{"formula": "TiAl3-type TaGa3", "xc": "the RPA on a reaction (on r2SCAN's orbitals, with some energies from r2SCAN)", "remark": "from its rivals", "energy given off on taking up N2 by the RPA [eV per molecule]": 3.10}
{"formula": "PbLu2S4", "sg": "Pnma", "xc": "HSE06", "calculated least direct gap [eV]": 3.14}
{"formula": "ZrTi2Ga4", "sg": "I4/mmm", "xc": "r2SCAN", "volume [Å³/atom]": 16.5}
{"formula": "V2FeSi", "sg": "Ama2", "xc": "r2SCAN", "volume [Å³/atom]": 12.1}
{"formula": "Ba3Al3N5", "sg": "P-1", "xc": "r2SCAN+rVV10", "shear modulus [GPa]": 47, "Young's modulus [GPa]": 122}
{"formula": "HgAsP(112) surface", "sg": "I2_12_12_1", "xc": "r2SCAN", "surface energy [J/m2]": 0.37}
{"formula": "C2ONCl", "sg": "P-1", "xc": "HSE06", "calculated least direct gap [eV]": 4.91}
{"formula": "Mn2V3O8", "sg": "P6_3", "xc": "HSE06", "largest atomic moment [μB]": 4.19, "magnetisation [T]": 0.00, "lead of parallel spins over the best other order [meV per magnetic atom]": -1}
{"formula": "SrMg2(PO4)2", "sg": "P-3", "xc": "r2SCAN", "volume [Å³/atom]": 14.3}
{"formula": "Mn3CoSi", "sg": "P213", "xc": "r2SCAN", "remark": "the magnetic order is undecided", "largest atomic moment [μB]": 3.56, "magnetisation [T]": 0.64, "size of the spin polarisation at Fermi level [%]": 27, "lead of parallel spins over the best other order [meV per magnetic atom]": -60}
{"formula": "Sc5Zr3N8", "sg": "R-3m", "xc": "r2SCAN", "net moment [μB/atom]": 0.00}
{"formula": "Sb4Te3Se3", "sg": "Cm", "xc": "HSE06", "calculated least direct gap [eV]": 0.31}
{"formula": "o-lithium manganese(III) oxide", "xc": "r2SCAN+U", "largest atomic moment [μB]": 3.27, "magnetisation [T]": 0.00, "lead of parallel spins over the best other order [meV per magnetic atom]": -93, "measured": "ordered moment 3.69 μB (for Mn, 11 K, neutron powder diffraction)"}
{"formula": "Na4OBr2", "sg": "I4/mmm", "xc": "r2SCAN", "density [g/cm³]": 2.98, "energy above competing phases [meV/atom]": 1, "cohesive energy [eV/atom]": 3.03}
{"formula": "Nb4CoSi", "sg": "P4/mcc", "xc": "r2SCAN", "bulk modulus [GPa]": 200}
{"formula": "Ti2Zn2In", "sg": "Cmmm", "xc": "r2SCAN", "remark": "the magnetic order is undecided", "largest atomic moment [μB]": 0.47, "magnetisation [T]": 0.00, "size of the spin polarisation at Fermi level [%]": 0.00, "lead of parallel spins over the best other order [meV per magnetic atom]": -2}